Q: What does r²SCAN give for Sr3Ca3SnS8 (R-3m) (+1.5% uniaxial strain along [11-20])?
A: The cell parameter a is 8.182 angstrom, the unit cell dimension c is 20.41 angstrom, the mass per unit volume is 3.164 g/cc, the mean NN distance is 2.768 angstrom, the distance from sulfur to the closest atom in its first coordination shell is 2.613 angstrom and the distance from S to its farthest first-shell neighbor is 2.997 angstrom.

Q: What does r2SCAN+D3(BJ) give for HfSn2Se6 (R-3) (uniaxial strain ε = +3.6% along [11-20])?
A: The cell parameter a is 6.628 angstrom, the unit cell dimension c is 18.61 angstrom, the mass per unit volume is 6.130 g/cc, the mean NN distance is 2.697 angstrom, the distance from hafnium to the closest atom in its first coordination shell is 2.693 angstrom and the distance from Hf to its farthest first-shell neighbor is 2.743 angstrom.

In the lab, Ge2N2O (Cmc21) shows a = 9.312, b = 5.755, c = 5.105 Å (diffraction, on the paper's own axes).
Task: estimate the r²SCAN result for Ge2N2O (Cmc21).
Answer: cell parameter a 9.330 angstrom, lattice parameter b 5.775 angstrom, unit cell dimension c 5.124 angstrom, mass per unit volume 4.554 g/cc, mean NN distance 1.784 angstrom and distance from germanium to the closest atom in its first coordination shell 1.758 angstrom

Task: estimate the r²SCAN result for SnTe3 (P4/mmm).
Answer: cell parameter a 4.477 angstrom, unit cell dimension c 6.454 angstrom, mass per unit volume 6.437 g/cc and mean NN distance 3.166 angstrom